First-principles data

r²SCAN run on TbCr2Si2 [I4/mmm, tetragonal] finished: cell volume per atom = 17 Å^3/atom
r²SCAN+rVV10 run on Ca(HSO4)2·2H2O [P-1, triclinic] finished: cell volume per atom = 11 Å^3/atom
r²SCAN run on BaZn2In2N4 [C2/m, monoclinic] finished: cell volume per atom = 15 Å^3/atom
PBE run on HfTa2IrGe [P4/nmm] finished: cell volume per atom = 18 Å^3/atom
r²SCAN run on Mn2TeI2 [Cc, monoclinic] finished: cell volume per atom = 31 Å^3/atom
PBE run on barium nitridoborate (Ba3B2N4) [C2/m, monoclinic] finished: cell volume per atom = 21 Å^3/atom [observed: Ba3B2N4 (P212121): volume 19.25 Å³/atom (diffraction)]
r²SCAN+U+rVV10 run on TiMoI2Cl4 [C2, monoclinic] finished: cell volume per atom = 30 Å^3/atom
r²SCAN run on LiCaSi [Immm, orthorhombic] finished: cell volume per atom = 22 Å^3/atom
r²SCAN+U+rVV10 run on SrMnBr4 [P2/m, monoclinic] finished: cell volume per atom = 32 Å^3/atom
r²SCAN+rVV10 run on Cs2NiSnCl6 [R-3m, rhombohedral] finished: cell volume per atom = 29 Å^3/atom
r²SCAN+U run on Ba2CrMoO6 [I4/mmm] finished: cell volume per atom = 13 Å^3/atom
r²SCAN+rVV10 run on Ta8W3Re5S2 [P4mm, tetragonal] finished: cell volume per atom = 16 Å^3/atom